Calculated properties

r²SCAN run on LaCsP4O12 [No. 4] finished: G-modulus = 24.6 GPa, E-modulus = 62.6 GPa, Poisson's ratio = 0.27, ρ_calc = 3.28 g/cc, bulk modulus −V(∂P/∂V) = 45.1 GPa, universal anisotropy index A^U = 0.27
r2SCAN+rVV10 run on VNi2Te3 [No. 11] finished: G-modulus = 20.3 GPa, E-modulus = 50.9 GPa, Poisson's ratio = 0.25, ρ_calc = 6.95 g/cc, bulk modulus −V(∂P/∂V) = 30.2 GPa, universal anisotropy index A^U = 2.4
r²SCAN run on Y3Zn7Ga4 [C2/m] finished: G-modulus = 57.3 GPa, E-modulus = 141 GPa, Poisson's ratio = 0.23, ρ_calc = 6.72 g/cc, bulk modulus −V(∂P/∂V) = 85.7 GPa, universal anisotropy index A^U = 0.68
r2SCAN+rVV10 run on AgAl5Se8 [P-42m] finished: G-modulus = 19.4 GPa, E-modulus = 50.3 GPa, Poisson's ratio = 0.30, ρ_calc = 4.24 g/cc, bulk modulus −V(∂P/∂V) = 40.2 GPa, universal anisotropy index A^U = 1.1
r²SCAN run on Pd2NbAl [P4/mmm] finished: G-modulus = 76.8 GPa, E-modulus = 203 GPa, Poisson's ratio = 0.32, ρ_calc = 9.15 g/cc, bulk modulus −V(∂P/∂V) = 191 GPa, universal anisotropy index A^U = 0.79
r²SCAN run on Au2BaAs2 [No. 11] finished: G-modulus = 23.3 GPa, E-modulus = 63.4 GPa, Poisson's ratio = 0.36, ρ_calc = 9.74 g/cc, bulk modulus −V(∂P/∂V) = 75.3 GPa, universal anisotropy index A^U = 1.0
r²SCAN run on Sc5CCl8 [No. 12] finished: G-modulus = 26.5 GPa, E-modulus = 64.2 GPa, Poisson's ratio = 0.21, ρ_calc = 2.94 g/cc, bulk modulus −V(∂P/∂V) = 34.4 GPa, universal anisotropy index A^U = 0.80
r²SCAN run on TmPS [No. 62] finished: G-modulus = 60.8 GPa, E-modulus = 149 GPa, Poisson's ratio = 0.23, ρ_calc = 6.74 g/cc, bulk modulus −V(∂P/∂V) = 91.0 GPa, universal anisotropy index A^U = 0.39
r²SCAN run on Sn2CuMg3Y3 [No. 189] finished: G-modulus = 42.6 GPa, E-modulus = 105 GPa, Poisson's ratio = 0.23, ρ_calc = 4.97 g/cc, bulk modulus −V(∂P/∂V) = 65.0 GPa, universal anisotropy index A^U = 1.0
r2SCAN+U run on LaNiTeO6 [C2] finished: G-modulus = 55.5 GPa, E-modulus = 147 GPa, Poisson's ratio = 0.33, ρ_calc = 5.90 g/cc, bulk modulus −V(∂P/∂V) = 139 GPa, universal anisotropy index A^U = 0.98
r²SCAN run on Cu2Ca5 [No. 15] finished: G-modulus = 11.1 GPa, E-modulus = 29.2 GPa, Poisson's ratio = 0.32, ρ_calc = 2.49 g/cc, bulk modulus −V(∂P/∂V) = 26.4 GPa, universal anisotropy index A^U = 1.0
r²SCAN run on Hg11K3 [No. 71] finished: G-modulus = 4.1 GPa, E-modulus = 11.3 GPa, Poisson's ratio = 0.39, ρ_calc = 9.36 g/cc, bulk modulus −V(∂P/∂V) = 16.7 GPa, universal anisotropy index A^U = 2.8; vs measured: density = 10.13 g/cm³ (α-La3Al11 type, X-ray density from lattice parameters)
r²SCAN run on Y8IrAg2 [C2/m] finished: G-modulus = 24.0 GPa, E-modulus = 63.3 GPa, Poisson's ratio = 0.32, ρ_calc = 6.22 g/cc, bulk modulus −V(∂P/∂V) = 57.6 GPa, universal anisotropy index A^U = 0.79
r2SCAN+rVV10 run on CoGeTe3 [No. 148] finished: G-modulus = 20.5 GPa, E-modulus = 52.1 GPa, Poisson's ratio = 0.27, ρ_calc = 6.65 g/cc, bulk modulus −V(∂P/∂V) = 26.7 GPa, universal anisotropy index A^U = 7.0
r²SCAN run on Ni4Co25 [No. 217] finished: G-modulus = 62.8 GPa, E-modulus = 171 GPa, Poisson's ratio = 0.37, ρ_calc = 9.01 g/cc, bulk modulus −V(∂P/∂V) = 213 GPa, universal anisotropy index A^U = 0.89
r2SCAN+U run on CoNiMg30O32 [No. 123] finished: G-modulus = 132 GPa, E-modulus = 314 GPa, Poisson's ratio = 0.19, ρ_calc = 3.79 g/cc, bulk modulus −V(∂P/∂V) = 169 GPa, universal anisotropy index A^U = 0.14
r²SCAN run on TaInBi2O7 [No. 74] finished: G-modulus = 73.8 GPa, E-modulus = 192 GPa, Poisson's ratio = 0.30, ρ_calc = 9.05 g/cc, bulk modulus −V(∂P/∂V) = 161 GPa, universal anisotropy index A^U = 0.20
r²SCAN run on Al3Ga2Ca2Ba [No. 194] finished: G-modulus = 35.6 GPa, E-modulus = 85.9 GPa, Poisson's ratio = 0.21, ρ_calc = 3.75 g/cc, bulk modulus −V(∂P/∂V) = 48.8 GPa, universal anisotropy index A^U = 0.01
r²SCAN run on Al4NiSr2Ge2 [No. 139] finished: G-modulus = 48.6 GPa, E-modulus = 115 GPa, Poisson's ratio = 0.18, ρ_calc = 4.37 g/cc, bulk modulus −V(∂P/∂V) = 58.2 GPa, universal anisotropy index A^U = 0.26
r²SCAN run on Zn23Y6 [No. 225] finished: G-modulus = 47.4 GPa, E-modulus = 120 GPa, Poisson's ratio = 0.26, ρ_calc = 6.82 g/cc, bulk modulus −V(∂P/∂V) = 84.4 GPa, universal anisotropy index A^U = 0.27
r2SCAN+U run on orthorhombic FeLaO3 [No. 62] finished: G-modulus = 84.5 GPa, E-modulus = 219 GPa, Poisson's ratio = 0.29, ρ_calc = 6.60 g/cc, bulk modulus −V(∂P/∂V) = 174 GPa, universal anisotropy index A^U = 0.09; vs measured: Young's modulus = 213 GPa (ceramic), density = 6.63 g/cm³ (orthorhombic), bulk modulus = 172 GPa (high-pressure diffraction)
r²SCAN run on FeTiAs [No. 129] finished: G-modulus = 69.0 GPa, E-modulus = 179 GPa, Poisson's ratio = 0.30, ρ_calc = 6.90 g/cc, bulk modulus −V(∂P/∂V) = 149 GPa, universal anisotropy index A^U = 0.91
r²SCAN run on Na6Cu9P8O32 [No. 2] finished: G-modulus = 37.3 GPa, E-modulus = 94.5 GPa, Poisson's ratio = 0.27, ρ_calc = 3.89 g/cc, bulk modulus −V(∂P/∂V) = 63.9 GPa, universal anisotropy index A^U = 0.52
r²SCAN run on InNi9Ti2 [No. 123] finished: G-modulus = 93.2 GPa, E-modulus = 242 GPa, Poisson's ratio = 0.30, ρ_calc = 8.68 g/cc, bulk modulus −V(∂P/∂V) = 199 GPa, universal anisotropy index A^U = 0.79